In experiments on O2Sn (P42/mnm), the volume is 11.97 Å³/atom (diffraction). According to PBE+D3(BJ), O2Sn (P-3m1) has a V/N of 13.6 Å³/atom.

When O6PbSb2 (P-31m) is measured, the volume is 14.54 Å³/atom (diffraction). According to PBEsol, rosiaite-type O6PbSb2 has a V/N of 14.7 Å³/atom.

When unstrained SiO2 (P3121) is measured, the volume is 12.58 Å³/atom (diffraction). According to PBE+D3, α-quartz SiO2 (P3121) (-1.5% biaxial strain in the (0001) plane) has a V/N of 11.8 Å³/atom.

In experiments on CdF2 (Fm-3m) at ambient pressure, the volume is 13.03 Å³/atom (diffraction). According to PET-OMAD-S (machine-learned potential), fluorite CdF2 (Fm-3m) (pressure: 5 GPa) has a V/N of 12.5 Å³/atom.

Experimentally, AgLi (Pm-3m) has a volume of 15.90 Å³/atom (diffraction). According to PBE, B2 AgLi has a V/N of 15.9 Å³/atom.

Experiment gives CuSn (P63/mmc) a volume of 19.33 Å³/atom (diffraction). According to LDA, NiAs-type CuSn (P6_3/mmc) has a V/N of 17.7 Å³/atom.

When unstrained Pt (Fm-3m) is measured, the volume is 15.08 Å³/atom (diffraction). According to PET-OMat-S (machine-learned potential), Pt (Fm-3m) (-2.4% uniaxial deformation along [110]) has a V/N of 15.5 Å³/atom.

Measurements on unstrained MoP (P-6m2) find a volume of 14.35 Å³/atom (diffraction). At the r²SCAN level, WC-type MoP (+4.5% (10-10) biaxial strain) shows a V/N of 15.3 Å³/atom.

Experimentally, unstrained AlSb (F-43m) has a volume of 28.86 Å³/atom (diffraction). At the MACE-MPA-0 (machine-learned potential) level, AlSb (F-43m) (-1.5% uniaxial deformation along [110]) shows a V/N of 29.7 Å³/atom.

According to MACE-MPA-0 (machine-learned potential), TaTiNbN3 (I4mm) has a V/N of 10.5 Å³/atom.

According to r²SCAN, B2 AlCo (Pm-3m) (-2% uniaxial deformation along [001]) has a V/N of 11.1 Å³/atom.

Measurements on CCaN2 (R-3m) find a volume of 14.54 Å³/atom (diffraction). At the BLYP level, CCaN2 (R-3m) shows a V/N of 15.3 Å³/atom.

Experimentally, AgAl (R-3m) has a volume of 17.18 Å³/atom (diffraction). At the PBEsol level, AgAl (P2/m) shows a V/N of 16.2 Å³/atom.

When Cu (Fm-3m) is measured, the volume is 11.49 Å³/atom (180 K, diffraction). According to PBE, fcc Cu has a V/N of 11.9 Å³/atom.

As measured, unstrained InN (P63mc) has a volume of 15.39 Å³/atom (diffraction). At the PBE level, wurtzite InN (-2.4% (0001) biaxial strain) shows a V/N of 15.8 Å³/atom.

As measured, Sn (I41/amd) at ambient pressure has a volume of 27.05 Å³/atom (diffraction). According to r²SCAN, β-Sn (I41/amd) (at 3 GPa) has a V/N of 26.3 Å³/atom.

According to PBEsol, AgAl2Ti (P4/mmm) has a V/N of 15.7 Å³/atom.

At the LDA level, C2NNbTi2 (I4mm) shows a V/N of 10.0 Å³/atom.

According to r²SCAN, Sn3Se2Te (P-3m1) has a V/N of 28.7 Å³/atom.

According to r²SCAN, MoN3W2 (P-6m2) has a V/N of 10.2 Å³/atom.

When ZrNi3 (P63/mmc) is measured, the volume is 13.13 Å³/atom (diffraction). At the PW91 level, D019 ZrNi3 (P63/mmc) shows a V/N of 13.2 Å³/atom.

According to PBEsol, B6V2Zr (R-3m) has a V/N of 8.6 Å³/atom.

According to MS2, ordered Ga0.5Al0.5Sb (C222) has a V/N of 22.7 Å³/atom.

As measured, unstrained AgSc (Pm-3m) has a volume of 19.86 Å³/atom (diffraction). At the PBE level, CsCl-type AgSc (+3% uniaxial deformation along [001]) shows a V/N of 20.4 Å³/atom.

At the Stillinger-Weber (force field) level, ordered Cd0.5Zn0.5Te (P3m1) shows a V/N of 31.0 Å³/atom.

At the PET-OMat-S (machine-learned potential) level, AlAs2Ga2Sb (I-4m2) shows a V/N of 25.7 Å³/atom.

At the MACE-MPA-0 (machine-learned potential) level, Al5RuTa2 (P4/mmm) shows a V/N of 15.6 Å³/atom.

Measurements on unstrained BN (F-43m) find a volume of 5.91 Å³/atom (diffraction). According to PET-OMat-S (machine-learned potential), w-BN (P6_3mc) (-2.4% (10-10) biaxial strain) has a V/N of 5.7 Å³/atom.

As measured, GaP (F-43m) at ambient pressure has a volume of 20.24 Å³/atom (diffraction). According to PET-OMat-S (machine-learned potential), zinc-blende GaP (F-43m) (pressure: 0.5 GPa) has a V/N of 20.7 Å³/atom.

Experiment gives unstrained CSi (P63mc) a volume of 10.34 Å³/atom (diffraction). According to Tersoff (force field), 2H-CSi (P6_3mc) (-0.5% (10-10) biaxial strain) has a V/N of 10.0 Å³/atom.

In experiments on K2Te (Fm-3m), the volume is 45.15 Å³/atom (diffraction). According to PET-OMAD-S (machine-learned potential), antifluorite K2Te has a V/N of 44.2 Å³/atom.

At the revTPSS level, KMgP (P4/nmm) shows a V/N of 25.2 Å³/atom.